{"compound": "(010) Al1 As3 Ga2 surface", "space_group": "Imm2", "system": "12.2 Å film", "method": "revTPSS", "calculated energy gap [eV]": 0.98}
{"compound": "Ga1 N3 Sc1 Y1", "space_group": "P3m1", "system": "lead incorporated on the scandium sublattice (Pb(Sc)), 1 in 4", "method": "rev-vdW-DF2", "remark": "doubtful: it includes the strain energy of another functional's geometry", "substitutional energy [eV]": 6.91}
{"compound": "(010) Al2 In1 O6 Sc1 surface", "space_group": "P21/c", "system": "5.1 Å film", "method": "GGA-PBEsol", "avg. NN distance r_NN [Å]": 1.788, "film thickness t from the outermost nuclear positions [Å]": 4.807, "minimum nearest-neighbour distance [Å]": 1.704}
{"compound": "normal spinel magnesium orthostannate", "system": "vanadium incorporated on the tin sublattice, 1 in 4", "method": "r2SCANh", "calculated largest spacing between adjacent energy levels near the Fermi level [eV]": 2.866, "calculated gap between the highest occupied and lowest unoccupied levels [eV]": 0.676, "net spin magnetic moment per cell [μB]": 1, "maximum local spin moment [μB]": 0.933}
{"compound": "Ga1 In3 Se4", "space_group": "Cm", "system": "sheet, 1 layer", "method": "HSE06@PBE", "calculated energy gap [eV]": 2.34}
{"compound": "In", "space_group": "I4/mmm", "system": "(100) surface, 6.7 Å film", "method": "r²SCAN", "remark": "doubtful", "near-Fermi-level density of states (DOS, window half-width ≈ 0.2 eV) [states/eV per atom]": 0.574}
{"compound": "GaTa4Se8", "space_group": "F-43m", "system": "neutral Se vacancy (3-fold site), 26-atom cell", "method": "r²SCAN", "near-Fermi-level density of states (DOS, window half-width ≈ 0.4 eV) [states/eV per atom]": 0.320}
{"compound": "Lu1 O6 Y3", "space_group": "R3", "system": "barium incorporated on the yttrium sublattice (Ba(Y)) (site 1 of 3), 1 in 9", "method": "GGA-PBE", "a [Å]": 5.812, "c lattice constant [Å]": 15.27, "doped-site bond distance d_avg, averaged over the 6 nearest neighbours [Å]": 2.698, "ΔV/V (per-atom volumes) [%]": 3.032}
{"compound": "10H-lead diiodide", "method": "rev-vdW-DF2", "volume per atom [Å^3/atom]": 42.4, "expt.": "PbI2 (R-3m): volume = 41.84 Å³/atom (diffraction)"}
{"compound": "tantalum(III) nitride", "system": "(11-20) film, about 10 Å thick, with V for the outermost Ta", "method": "GGA-PBE", "near-Fermi-level density of states (DOS, window half-width ≈ 0.2 eV) [states/eV per atom]": 0.275, "spin polarization near the Fermi level [%]": -0.38}
{"compound": "(11-20) 4H-zinc(II) sulfide surface", "system": "5.8 Å film", "method": "GGA-PBE", "ionization energy [eV]": 6.18, "expt.": "ZnS (phase not stated): ionisation energy = 7.5 eV (photothreshold)"}
{"compound": "A15 Nb3Ga", "method": "GGA-PBEsol", "a [Å]": 5.118, "expt.": "a = 5.171 Å (A15)"}
{"compound": "Ag1 Mg2", "space_group": "I4/mmm", "system": "tin incorporated on the magnesium sublattice (Sn(Mg)), 1 in 18", "method": "TPSS", "remark": "doubtful: it includes the strain energy of another functional's geometry", "substitutional energy [eV]": 0.17}
{"compound": "NaH", "space_group": "Fm-3m", "system": "(001) surface, 7.2 Å film", "method": "GGA-PBE", "remark": "doubtful: it includes the strain energy of another functional's geometry", "surface energy γ [J m⁻²]": 0.19}
{"compound": "pyrite-type PtSb2", "space_group": "Pa-3", "system": "(001) surface, 9.8 Å film", "method": "GGA-PBE", "E_vac − E_F [eV]": 4.64}
{"compound": "(110) tetragonal strontium disilicide surface", "system": "4.7 Å film", "method": "GGA-PBE", "surface energy γ [J m⁻²]": 0.61}
{"compound": "(11-20) Co1 Rh1 surface", "space_group": "P-6m2", "system": "8.0 Å film", "method": "r2SCAN+rVV10", "calculated energy gap [eV]": 0.00}
{"compound": "GaIn6P7", "space_group": "R3m", "system": "neutral P vacancy (site 2 of 7), 42-atom cell", "method": "GGA-PBEsol", "mean radial shift ⟨Δr⟩ of the defect's first neighbours (negative if inward) [Å]": -0.316, "largest atomic shift in the host crystal [Å]": 0.380}
{"compound": "lanthanum monosulphide", "space_group": "Immm", "method": "GGA-PBEsol", "calculated energy gap [eV]": 0.00, "expt.": "LaS (Fm-3m): band gap = 0 eV (a metal, no gap)"}
{"compound": "schafarzikite-type zinc antimonite", "system": "neutral oxygen vacancy defect (Vac(O)) (next to 1 Sb and 2 Zn), 28-atom cell", "method": "r²SCAN", "mean radial shift ⟨Δr⟩ of the defect's first neighbours (negative if inward) [Å]": -0.100, "largest atomic shift in the host crystal [Å]": 0.299}
{"compound": "(010) Ir1 O4 Ti1 surface", "space_group": "Cmmm", "system": "9.7 Å film", "method": "GGA-PBEsol", "surface energy γ [J m⁻²]": 1.01}
{"compound": "Mo1 S2 Se2 V1", "space_group": "P-6m2", "system": "neutral vanadium vacancy defect (Va(V)), 24-atom cell, from the pure elements", "method": "r²SCAN", "remark": "doubtful: it includes the strain energy of another functional's geometry", "defect formation enthalpy ΔH_f [eV]": 5.90}
{"compound": "alpha-cristobalite GeO2", "space_group": "P41212", "system": "(001) surface, 10.8 Å film", "method": "MACE-MPA-0+D3(BJ) (machine-learned potential)", "surface energy γ [J m⁻²]": 1.51}
{"compound": "VNb2TaO8", "space_group": "Cmm2", "system": "neutral O vacancy (site 2 of 4), 24-atom cell", "method": "r²SCAN", "mean radial shift ⟨Δr⟩ of the defect's first neighbours (negative if inward) [Å]": -0.089, "largest atomic shift in the host crystal [Å]": 0.160}
{"compound": "(110) Hf1 N2 Ti1 surface", "space_group": "P4/mmm", "system": "8.8 Å film", "method": "RPBE", "E_vac − E_F [eV]": 2.15}
{"compound": "GeSnO4", "space_group": "P21/c", "system": "(001) surface, 10.3 Å film", "method": "HSE06@PBE", "ionization energy [eV]": 8.62}
{"compound": "rock salt niobium(IV) carbide", "method": "SevenNet-l3i5 (machine-learned potential)", "volume per atom [Å^3/atom]": 11.4, "expt.": "volume = 11.16 Å³/atom (diffraction)"}
{"compound": "C2 Mo1 Si1", "space_group": "P-4m2", "method": "PET-OMAD-S (machine-learned potential)", "elastic constant C44 [GPa]": 60.33, "ν_VRH": 0.391}
{"compound": "C1 N1 Ta1 Ti1", "space_group": "R3m", "system": "neutral nitrogen-on-carbon antisite defect (N(C)), 28-atom cell, from the pure elements", "method": "RPBE", "remark": "doubtful: it includes the strain energy of another functional's geometry", "defect formation enthalpy ΔH_f [eV]": -0.66}
{"compound": "B2 C1 Hg1 Si1", "space_group": "Pmn21", "method": "DFT-LDA", "near-Fermi-level density of states (DOS, window half-width ≈ 0.4 eV) [states/eV per atom]": 0.117}
{"compound": "(100) orthorhombic perovskite yttrium orthoscandate surface", "system": "5.7 Å film", "method": "PET-OMat-S (machine-learned potential)", "surface energy γ [J m⁻²]": 1.21}
{"compound": "Zr2SnGeO8", "space_group": "Immm", "method": "GGA-PBE", "conduction-band effective mass [m_0]": 0.39}